formula & symmetry & system & theory & remark & volume [Å³/atom] & measured \\
\hline
trigonal Co$_{3}$Pd & No. 164 & -1.5% [0001] uniaxial strain & PET-OMat-S (machine-learned potential) & - & 12.1 & - \\
CsCl-type TlI & No. 221 & - & rSCAN & - & 38.2 & volume 36.99 Å³/atom (diffraction) \\
rhombohedral SrLu$_{2}$SnO$_{6}$ & No. 155 & - & MACE-MPA-0 (machine-learned potential) & - & 14.8 & - \\
monoclinic VSnS$_{4}$ & No. 10 & -1.6% [001] uniaxial strain & DFT (LDA) & - & 18.5 & - \\
hcp Zn & No. 194 & - & DFT (PBE) & - & 14.8 & volume 15.21 Å³/atom (diffraction) \\
monoclinic ordered Hf$_{0.5}$Zr$_{0.5}$Se$_{2}$ & No. 11 & -3% [100] uniaxial strain & DFT (PBE) & - & 23.3 & - \\
orthorhombic WSnS$_{4}$ & No. 51 & - & PBE+D3(BJ) & - & 20.0 & - \\
tetragonal SrAl$_{2}$TiO$_{6}$ & No. 121 & - & SevenNet-l3i5 (machine-learned potential) & - & 10.2 & - \\
ZnCdGaAl3O8 & R3m & - & DFT (PBEsol) & - & 10.2 & - \\
orthorhombic Hf$_{3}$SnO$_{8}$ & No. 38 & -1.5% [001] uniaxial strain & PET-OMat-S (machine-learned potential) & - & 11.3 & - \\
Sn3Ge3N8 & P-6 & - & PET-OMAD-S+D3(BJ) (machine-learned potential) & - & 13.7 & - \\
monoclinic GeHf$_{3}$O$_{8}$ & No. 5 & - & DFT (PBE) & - & 27.9 & - \\
defect chalcopyrite ZnGa$_{2}$Se$_{4}$ & - & - & DFT (LDA) & - & 22.7 & - \\
MnCoAgSn & F-43m & - & SCAN & doubtful & 16.1 & - \\
tetragonal HfTiZr$_{2}$O$_{8}$ & No. 121 & (001) plane strained biaxially by +0.75% & PET-OMat-S (machine-learned potential) & - & 11.3 & - \\
cubic RuCu$_{2}$Al & No. 225 & - & DFT (r2SCAN) & - & 12.7 & - \\
MoP & P-6m2 & +2.4% biaxial strain in the (0001) plane & DFT (PBE) & - & 15.0 & unstrained MoP (P-6m2): volume 14.35 Å³/atom (diffraction) \\
tetragonal FePt$_{2}$Ni & No. 123 & - & EAM (force field) & - & 12.7 & - \\
trigonal GeSSe & No. 156 & - & rev-vdW-DF2 & - & 21.4 & - \\
monoclinic Li$_{2}$AsPS$_{6}$ & No. 8 & (100) plane strained biaxially by +3% & DFT (PBE) & - & 23.7 & - \\
hexagonal BP & No. 187 & - & DFT (LDA) & - & 15.5 & BP (F-43m): volume 11.68 Å³/atom (diffraction) \\
hexagonal Ti$_{3}$Co$_{3}$Ge$_{2}$Si & No. 189 & (0001) plane strained biaxially by +1% & DFT (PBEsol) & - & 13.1 & - \\
trigonal ordered In$_{0.5}$Al$_{0.5}$N & No. 156 & +1.5% [0001] uniaxial strain & PET-OMat-S (machine-learned potential) & - & 13.4 & - \\
skutterudite IrSb$_{3}$ & - & - & optB88-vdW & - & 26.8 & volume 24.73 Å³/atom (diffraction) \\
PtNi3Si4 & Pm & -0.75% biaxial strain in the (001) plane & SevenNet-l3i5 (machine-learned potential) & - & 12.9 & - \\
hexagonal TaWMo$_{2}$C$_{4}$ & No. 187 & - & PET-OMat-S (machine-learned potential) & - & 12.4 & - \\
hexagonal LaCu$_{3}$Pt$_{2}$ & No. 191 & - & DFT (PBEsol) & - & 16.4 & - \\
CdAl2SnO6 & P-3m1 & - & MACE-MPA-0+D3(BJ) (machine-learned potential) & - & 11.6 & - \\
orthorhombic WTeO$_{3}$Se$_{3}$ & No. 35 & pressurized to 2 GPa & DFT (LDA) & - & 23.8 & - \\
CsRbSnCl6 & F-43m & - & PET-OMat-S (machine-learned potential) & - & 33.2 & - \\
hexagonal ordered Ge$_{0.5}$Si$_{0.5}$O$_{2}$ & No. 173 & (0001) plane strained biaxially by -1% & rigid-ion Morse (force field) & - & 18.6 & - \\
orthorhombic WMoGe$_{2}$Si$_{2}$ & No. 38 & - & MACE-MPA-0 (machine-learned potential) & - & 14.4 & - \\